DFT results

Task: estimate the RPBE result for AgMo<sub>2</sub>KC<sub>2</sub> (P-6m2) (+1.5% [0001] uniaxial strain, lateral dimensions fixed).
Answer: density of states within about 0.2 eV of the Fermi level 0.683 states/eV per atom, energy relative to the unstrained cell 1.980 meV/atom and uniaxial stress, positive in tension 2.395 GPa

Task: estimate the DFT (PBE) result for ordered AlP<sub>0.75</sub>As<sub>0.25</sub> (Amm2) (at the lattice parameters of Al<sub>4</sub>P<sub>3</sub>Sb).
Answer: lowest optical phonon at the zone centre (negative if imaginary) 93.70 cm⁻¹

Q: What does PET-OMAD-S (machine-learned potential) give for Zr2MoN3 (P-3m1)?
A: The lowest optical phonon at the zone centre (negative if imaginary) is 144.1 cm⁻¹.

Q: What does DFT (PBEsol) give for MoHfN<sub>2</sub> (P-6m2) (12 GPa)?
A: The volume is 10.3 Å³/atom.

Task: estimate the DFT (PBE) result for a 2D form of SnSb<sub>2</sub>Te<sub>4</sub>.
Answer: lowest optical phonon at the zone centre (negative if imaginary) 31.48 cm⁻¹

Q: What does SevenNet-0 (machine-learned potential) give for Ge<sub>3</sub>N<sub>2</sub>P<sub>2</sub> (Pm) ((001) plane strained biaxially by +2%)?
A: The energy relative to the unstrained cell is 3.313 meV/atom and the mean in-plane stress, positive in tension is 1.537 GPa.

Task: estimate the GW (G0W0 from PBEsol) result for Ga5AlN6 (R3).
Answer: calculated smallest direct gap 3.569 eV

Task: estimate the EAM (force field) result for Mo<sub>2</sub>W (Fmmm) (+1.5% (001) biaxial strain, out-of-plane dimension fixed).
Answer: energy relative to the unstrained cell 13.83 meV/atom and mean in-plane stress, positive in tension 9.019 GPa

Q: What does DFT (PBE) give for InMn<sub>2</sub>NaTe<sub>4</sub> (I-42m)?
A: The lattice constant a is 6.628 Å, the lattice constant c is 12.64 Å, the density is 4.534 g/cm³, the mean distance to the nearest neighbour is 2.780 Å, the shortest distance from Na to its first shell of neighbours is 3.034 Å and the longest distance from Na to its first shell of neighbours is 3.034 Å.

Q: What does PBE+U give for VErC<sub>2</sub> (R-3m) (at the lattice parameters of ErNbC<sub>2</sub>)?
A: The density of states at the Fermi level is 0.272 states/eV per atom, the mean Fermi velocity is 4.307 10⁵ m/s, the spin polarisation near the Fermi level is -1.42 % and the largest spin moment on one atom is 2.989 μB.

Task: estimate the DFT (r2SCAN) result for Al<sub>2</sub>AsBi (P-4m2) (at the lattice parameters of Al<sub>2</sub>AsSb).
Answer: calculated band gap 0.66 eV

Task: estimate the DFT (r2SCAN) result for cesium hexabromostannate (Cs<sub>2</sub>SnBr<sub>6</sub>) (Fm-3m).
Answer: volume 36.7 Å³/atom

Q: What does rVV10 give for TiNbI6 (Fm-3m) (P = 1 GPa)?
A: The density of states within about 0.2 eV of the Fermi level is 0.813 states/eV per atom and the largest spin moment on one atom is 0.001 μB.

Q: What does DFT (PBEsol) give for MnFeCo3Ni3 (P4mm) (+0.75% biaxial strain in the (001) plane)?
A: The volume is 10.6 Å³/atom.

Task: estimate the GLLB-SC result for SiO2 (Ima2).
Answer: electron effective mass 0.66 m_e
When SiO2 (amorphous) is measured, the electron mass is 0.5 m_e (film, tunnelling effective mass, thermally grown thin oxide, Fowler-Nordheim tunnelling).

Q: What does DFT (r2SCAN) give for ZnHgCdS<sub>3</sub> (P3m1)?
A: The lattice constant a is 4.039 Å, the lattice constant c is 20.07 Å, the density is 5.560 g/cm³ and the mean distance to the nearest neighbour is 2.442 Å.

Q: What does DFT (PBEsol) give for TaPb<sub>2</sub>FeO<sub>6</sub> (Pmna) (remark: not the ground state)?
A: The formation energy is -1.79 eV/atom.

Task: estimate the DFT (PBEsol) result for In4Se3 (Pnnm) (+3.6% biaxial strain in the (001) plane).
Answer: lattice constant a 12.72 Å, lattice constant b 15.40 Å, lattice constant c 4.038 Å, density 5.846 g/cm³, mean distance to the nearest neighbour 2.729 Å and shortest distance from Se to its first shell of neighbours 2.643 Å
When In4Se3 (Pnnm) is measured, a = 15.287, b = 12.306, c = 4.08 Å (powder X-ray diffraction, on the paper's own axes).

Q: What does DFT (PBE) give for ordered Hg<sub>0.5</sub>Zn<sub>0.5</sub>Se<sub>0.5</sub>Te<sub>0.5</sub> (Amm2)?
A: The volume is 27.0 Å³/atom.

Task: estimate the DFT (PBE) result for ordered Sn<sub>0.5</sub>Si<sub>0.5</sub>O<sub>2</sub> (P2) ((001) plane strained biaxially by +2%).
Answer: volume 16.3 Å³/atom

Task: estimate the rev-vdW-DF2 result for ordered W<sub>0.5</sub>Mo<sub>0.5</sub>Se<sub>0.25</sub>Te<sub>1.75</sub> (P3m1) (shear strain of +1.2% between the [1-100] and [0001] directions).
Answer: energy relative to the unstrained cell 0.219 meV/atom and shear stress 0.227 GPa

Q: What does DFT (r2SCAN) give for a 2D form of antimony selenide (Sb<sub>2</sub>Se<sub>3</sub>)?
A: The ionization potential is 5.25 eV.

Q: What does MACE-MPA-0 (machine-learned potential) give for WTaCN (Pmm2) ((001) plane strained biaxially by +1%)?
A: The energy relative to the unstrained cell is 4.051 meV/atom and the mean in-plane stress, positive in tension is 6.117 GPa.

Task: estimate the DFT (PBEsol) result for rocksalt tantalum carbide (Fm-3m).
Answer: lattice constant a 4.444 Å, density 14.61 g/cm³, mean distance to the nearest neighbour 2.222 Å, shortest distance from C to its first shell of neighbours 2.222 Å and longest distance from C to its first shell of neighbours 2.222 Å
As measured, TaC (Fm-3m) has a = 4.459 Å (NaCl type) and a density of 14.48 g/cm³ (fcc).

Q: What does DFT (LDA) give for α-zirconium?
A: The density of states within about 0.2 eV of the Fermi level is 1.063 states/eV per atom and the mean Fermi velocity is 2.788 10⁵ m/s.

Q: What does DFT (LDA) give for WTiO<sub>5</sub> (I4mm)?
A: The volume is 17.0 Å³/atom.

Q: What does DFT (PBEsol) give for PtNaGe<sub>3</sub> (I4mm)?
A: The formation energy is -0.28 eV/atom.

Q: What does PET-OMat-S (machine-learned potential) give for TiNbNi4Al2 (P4/mmm)?
A: The shear modulus (Hill average) is 53.03 GPa, the Young's modulus (Hill average) is 144.3 GPa, the elastic constant C11 is 261.1 GPa, the elastic constant C12 is 97.30 GPa, the elastic constant C13 is 155.2 GPa and the elastic constant C33 is 211.3 GPa.

Q: What does PET-MAD-S 1.6 (machine-learned potential) give for CuAu-I ordered In<sub>0.5</sub>Ga<sub>0.5</sub>As (+1.5% (001) biaxial strain, out-of-plane dimension fixed) (remark: without LO-TO splitting)?
A: The highest zone-center phonon is 232 cm-1.

Q: What does DFT (PBEsol) give for ordered HgS<sub>0.25</sub>Se<sub>0.25</sub>Te<sub>0.5</sub> (P3m1) (remark: doubtful: it includes the strain energy of another functional's geometry)?
A: The formation energy is -0.16 eV/atom.

Task: estimate the PET-OMAD-S (machine-learned potential) result for PbGe<sub>7</sub> (P3m1).
Answer: bulk modulus 55 GPa

Task: estimate the LAK result for Au<sub>5</sub>In<sub>3</sub>Se<sub>4</sub> (C2/m) (remark: doubtful: it includes the strain energy of another functional's geometry).
Answer: formation energy -0.19 eV/atom